Compound  Symmetry  System  observed  Functional  Remark  Result
Sc2S2Te  Immm  -  -  DFT-r2SCAN  -  volume 25.2 Å³ per atom
orthorhombic H7 K1 Mn2  Cmmm  -  -  r2SCAN+rVV10  -  net moment 0.74 μB per atom
tetragonal Al5 Pd2 Pt1  I4/mmm  -  -  HISS  -  lowest optical phonon at the zone centre (negative if imaginary) 63.81 cm⁻¹
tetragonal Fe2 Mn1 Pd1 Pt2  P4mm  -  -  DFT-PBEsol  not the ground state  transverse speed of sound in a polycrystal 2.619 km/s; elastic Debye temperature 364.5 K
trigonal Hg2 Pb1 Te3  P-3m1  -  -  mBEEF  -  energy of formation -0.15 eV per atom
trigonal Hg1 Mg5 S4 Se2  P3m1  (11-20) in-plane biaxial strain of -3%  -  DFT-r2SCAN  -  hole mass (harmonic mean over directions) 0.547 m_e; median energy of the optical transitions 6.851 eV; energy relative to the unstrained cell 9.821 meV/atom; mean in-plane stress, positive in tension -1.996 GPa
MgCrRh2  P4/mmm  -  -  DFT-HSE06  -  volume 14.3 Å³ per atom
rhombohedral S2 Se1 Y4  R-3m  -  -  rev-vdW-DF2  -  energy of formation -1.80 eV per atom
TiTaWCo  F-43m  -  -  RPA@r2SCAN  -  energy of formation -0.09 eV per atom
monoclinic Hf1 S2 Se2 W1  Cm  -  -  SCAN+rVV10  doubtful: it includes the strain energy of another functional's geometry  energy of formation -0.92 eV per atom
rhombohedral Mg2 S1 Te4 Zn3  R3m  -  -  DFT-PBEsol  -  volume 28.1 Å³ per atom
D019 Mn3Ga  P63/mmc  -  -  MACE-MPA-0 (machine-learned potential)  -  volume 12.5 Å³ per atom
rhombohedral Bi1 O6 Y3  R-3  -  -  DFT-PBEsol  doubtful  hole mass (harmonic mean over directions) 2.248 m_e
rhombohedral Cd4 S1 Sn1 Te4  R-3m  -  -  PET-OMAD-S (machine-learned potential)  -  lowest optical phonon at the zone centre (negative if imaginary) -33.37 cm⁻¹
rhombohedral Al7 Pd2 Y3  R-3m  under uniaxial strain of +2% in the [0001] direction  -  rMS-RPBEl  -  density of states within about 0.4 eV of the Fermi level 0.464 states/eV per atom; energy relative to the unstrained cell 3.528 meV/atom; uniaxial stress, positive in tension 3.073 GPa
monoclinic gallium(III) sulfide  -  -  band gap 3.05 eV (monoclinic, single crystal, 300 K, thermoreflectance)  r2SCAN0  -  calculated smallest direct gap 3.958 eV